Simulation summary

According to r²SCAN, hexagonal ThRh2 (space group P63/mmc, No. 194) (at 4.5 GPa) (remark: without LO-TO splitting) has a highest zone-center phonon frequency of 157 cm⁻¹.
According to GGA-PBEsol, rhombohedral BaFe2HfO6 (space group R3, No. 146) (-1.2% biaxial strain in the (0001) plane) (remark: doubtful) has a mean electron effective mass of 5.71 electron masses.
According to PBEsol0, Sn2GeSi (space group R3m) (at 1.5 GPa) has a calculated smallest direct gap of 1.188 eV.
At the revPBE level, monoclinic GeSiO4 (space group Cc, No. 9) (+0.8% biaxial strain in the (001) plane) shows a calculated smallest direct gap of 4.056 eV.
At the GGA-PBE level, orthorhombic InAl3P2As2 (space group Pmm2, No. 25) (on the lattice of GaAl3P2As2) shows a static dielectric constant of 11.5.
According to GGA-PBE, cubic TiAg3 (space group Pm-3m, No. 221) has a lowest optical phonon at the zone centre (negative if imaginary) of 92.34 cm⁻¹.
At the PET-MAD-S 1.6 (machine-learned potential) level, TaMo3As4 (space group Cmc21) (+6.75% shear strain between [001] and [010]) shows an energy relative to the unstrained cell of 26.54 meV/atom and a shear stress of 7.690 GPa.
As measured, unstrained TiO2 (P42/mnm) has a volume of 10.41 Å³/atom (diffraction). At the r²SCAN level, rutile TiO2 (space group P42/mnm) (-1% biaxial strain in the (001) plane) shows a volume of 10.3 Å³ per atom.
According to r²SCAN, Sr3SeTe2 (space group P-6m2) (on the lattice of Ca3SeTe2) has a mean distance to the nearest neighbour of 3.116 Å and a mean distance from the Sr site to its first shell of neighbours of 3.176 Å.
At the HSEsol level, orthorhombic HfZr2TiS8 (space group Amm2, No. 38) shows a calculated band gap of 1.66 eV.
In the lab, Si0.5Ge0.5 (diamond-type random alloy, Fd-3m) shows a highest zone-centre phonon of 490 cm⁻¹ (film, 300 K, Raman scattering). At the GFN1-xTB (tight binding) level, orthorhombic SiGe (space group Pmma, No. 51) (remark: without LO-TO splitting) shows a highest zone-center phonon frequency of 433 cm⁻¹.
According to GGA-PBEsol, orthorhombic PtZnSn8 (space group C222, No. 21) has a density of states within about 0.2 eV of the Fermi level of 0.480 states/eV per atom.
At the GGA-PBEsol level, TaMo2CN2 (space group Cm) (-1.6% biaxial strain in the (100) plane) shows a density of states within about 0.2 eV of the Fermi level of 0.291 states/eV per atom, an energy relative to the unstrained cell of 13.30 meV/atom and a mean in-plane stress, positive in tension of -13.04 GPa.
According to GGA-PBE, hexagonal AgLi2CuS2 (space group P-6m2, No. 187) has a formation energy of -0.58 eV per atom.
According to GGA-PBEsol, trigonal ZrTi2N3 (space group P-3m1, No. 164) (P-3m1 order with 17% unlike pairs) has a density of states within about 0.4 eV of the Fermi level of 0.372 states/eV per atom and an energy relative to the P-3m1 order with 33% unlike pairs of 1.225 meV/atom.
At the GFN1-xTB (tight binding) level, InGaPAs (space group P-4m2) (-2.4% biaxial strain in the (110) plane) shows a lowest optical phonon at the zone centre (negative if imaginary) of 31.70 cm⁻¹.